DFT results

When C5FeO5 (C2/c) at ambient pressure is measured, the volume is 16.01 Å³/atom (diffraction). With r2SCAN+rVV10, we obtain for monoclinic C5FeO5 (space group C2/c) (at p = 2 GPa) a mean atomic volume of 13.2 Å3/atom.
Calculations on orthorhombic MgWMn2B4 (space group Pmmm) with HSE06 yield a mean atomic volume of 9.5 Å3/atom.
Experimentally, LiH (Fm-3m) has a volume of 8.16 Å³/atom (diffraction). With AM05, we obtain for cubic LiH (space group Fm-3m) a mean atomic volume of 8.1 Å3/atom.
Calculations on monoclinic TiMnTe4 (space group C2/m) (biaxially strained by +1.6% in the (100) plane) with rev-vdW-DF2 yield a mean atomic volume of 26.3 Å3/atom.
Calculations on orthorhombic Pt7Ni5 (space group Pmm2) (biaxially strained by -2% in the (010) plane) with PBEsol yield a mean atomic volume of 13.1 Å3/atom.
Calculations on Nb5Mo3 (space group P4/mmm) (at 5 GPa) with PBEsol yield a mean atomic volume of 16.2 Å3/atom.
With PET-OMat-S (machine-learned potential), we obtain for trigonal AlBN2 (space group P3m1) (biaxially strained by -0.75% in the (0001) plane) a mean atomic volume of 8.3 Å3/atom.
When MgTe (P63mc) at ambient pressure is measured, the volume is 33.00 Å³/atom (diffraction). Calculations on hexagonal MgTe (space group P63/mmc) (at p = 4 GPa) with AM05 yield a mean atomic volume of 29.5 Å3/atom.